How well do first-principles methods describe Ba2In5As5 (Pnma)?

Volume
- calculated, r2SCAN+rVV10: 28.33 Å³/atom
- measured: 28.03 Å³/atom (293 K, diffraction)